Simulation summary

With optB86b-vdW, we obtain for In2S2Br in C2/m an atomic volume of 27 Å^3/atom.
Calculations on CdIn2Te2 in Cmc21 with r2SCAN+rVV10 yield an atomic volume of 34 Å^3/atom.
With r2SCAN+rVV10, we obtain for WSb2O6 in Pc an atomic volume of 14 Å^3/atom. Experiment gives WSb2O6 (P-1) a volume of 14.04 Å³/atom (295 K, diffraction).
With r²SCAN, we obtain for MgGa2SiN4 in I-42m an atomic volume of 11 Å^3/atom.
With r²SCAN, we obtain for YCu2Al in Fm-3m an atomic volume of 17 Å^3/atom.
Calculations on kesterite Ag2ZnSnS4 with r²SCAN yield an atomic volume of 23 Å^3/atom.
With r2SCAN+rVV10, we obtain for InGaS3 in R3m an atomic volume of 22 Å^3/atom.
With r²SCAN, we obtain for NiPt2Zn in P4/mmm an atomic volume of 14 Å^3/atom.
Calculations on benitoite (BaTiSi3O9) with r2SCAN+rVV10 yield an atomic volume of 13 Å^3/atom. As measured, BaTiSi3O9 (P-6c2) has a volume of 13.31 Å³/atom (diffraction).
With r2SCAN+rVV10, we obtain for NaCrTiS4 in Pm an atomic volume of 20 Å^3/atom.
Calculations on RbNbCl6 in R-3 with r2SCAN+rVV10 yield an atomic volume of 27 Å^3/atom.
With r²SCAN, we obtain for Au2GeS3 in Cmc21 an atomic volume of 24 Å^3/atom.